Computed values

## KNaLi2Se2 [P4mm]
DFT (r2SCAN) results
volume: 22.4 Å³ per atom

## SnTaV₂ [Cmcm], (001) in-plane biaxial strain of -1.5%
BEEF-vdW results
volume: 16.2 Å³ per atom

## Cs₂Mg₂SbBi [P4mm]
vdW-DF results
volume: 40.0 Å³ per atom

## ordered Mg₀.₅Zn₀.₅S [P3m1]
PET-MAD-S 1.6 (machine-learned potential) results
volume: 21.1 Å³ per atom

## ordered In₀.₂₅Ga₀.₇₅P₀.₅As₀.₅ [P3m1], pressure: 4 GPa
r2SCAN+D4 results
volume: 21.6 Å³ per atom

## InLaO₃ [P6₃/mmc], pressure: 8 GPa
DFT (PBEsol) results
volume: 14.7 Å³ per atom
experiment: InLaO3 (Pnma) at ambient pressure: volume = 13.97 Å³/atom (295 K, diffraction)

## FrTlIBr [P2/m]
B3PW91 results
volume: 50.2 Å³ per atom

## AlN [P42/mnm]
SCAN0 results
volume: 10.6 Å³ per atom
experiment: AlN (P63mc): volume = 10.43 Å³/atom (diffraction)

## Mg6IrRh2Cu3 [C2/m], at 3 GPa
PET-OMAD-S (machine-learned potential) results
volume: 14.3 Å³ per atom

## Pt₃SSe₂Te₃ [P3m1], uniaxial [1-100] strain of +1%
HSE06+D3(BJ) results
volume: 20.6 Å³ per atom

## Cu₂AuMg [I4/mmm]
hybrid DFT (HSE06) results
volume: 14.8 Å³ per atom

## NbNi2Al3 [P4/mmm]
hybrid DFT (HSE06) results
volume: 13.3 Å³ per atom

## Sc₂Bi₂SrO₇ [R32]
MACE-MPA-0 (machine-learned potential) results
volume: 19.6 Å³ per atom

## AlTa₅ [Cmmm]
r2SCAN+SOC results
volume: 17.6 Å³ per atom

## wolframite-type NbScO₄ [P2/c]
DFT-LDA results
volume: 11.1 Å³ per atom

## VSe [P-6m2]
hybrid DFT (HSE06) results
volume: 14.8 Å³ per atom
experiment: VSe (P63/mmc): volume = 16.59 Å³/atom (diffraction)

## ordered Ba₀.₅Ca₀.₅Se [P6₃/mmc]
DFT (r2SCAN) results
volume: 30.9 Å³ per atom

## TiCu₂Br₆ [R-3]
rVV10 results
volume: 26.0 Å³ per atom

## Ga₂ZnTe₄ [P-42m]
DFT-LDA results
volume: 29.0 Å³ per atom

## ScSn [Cmcm]
DFT (PBEsol) results
volume: 23.0 Å³ per atom

## MnCuAs [P4/nmm], (001) in-plane biaxial strain of -1%
DFT (r2SCAN) results
remark: not the ground state; doubtful: it relaxed to a cell whose proportions differ from the given one's by over 8%
volume: 15.1 Å³ per atom

## PbP [P-3m1]
rev-vdW-DF2 results
volume: 24.4 Å³ per atom

## Sr₂GeO₄ [I4/mmm]
hybrid DFT (HSE06) results
volume: 13.0 Å³ per atom

## HI [Cmc2₁], pressure: 1 GPa
r2SCAN+D3(BJ) results
volume: 25.3 Å³ per atom
experiment: HI (C2/c) at ambient pressure: volume = 28.91 Å³/atom (diffraction)

## δ-GaSe [P63mc]
rVV10 results
volume: 25.7 Å³ per atom
experiment: volume = 24.41 Å³/atom (diffraction)

## Zr3Te4Se2 [Cm]
r2SCAN+rVV10 results
volume: 29.4 Å³ per atom

## ordered ZnS₀.₄Se₀.₂Te₀.₄ [Cm], (001) in-plane biaxial strain of +2%
DFT (r2SCAN) results
volume: 24.0 Å³ per atom

## ZrGe [Cmcm]
MACE-MPA-0 (machine-learned potential) results
volume: 18.8 Å³ per atom

## Sn₃O₄ [P2₁/c]
DFT-LDA results
volume: 15.6 Å³ per atom

## Rh2In3 [P-3m1]
PET-OMat-S (machine-learned potential) results
volume: 19.7 Å³ per atom

## ordered W₁.₅Mo₁.₅Rh [P-4m2]
hybrid DFT (HSE06) results
volume: 15.0 Å³ per atom

## LiSrZnF6 [P312], +0.75% biaxial strain in the (0001) plane
hybrid DFT (HSE06) results
volume: 13.7 Å³ per atom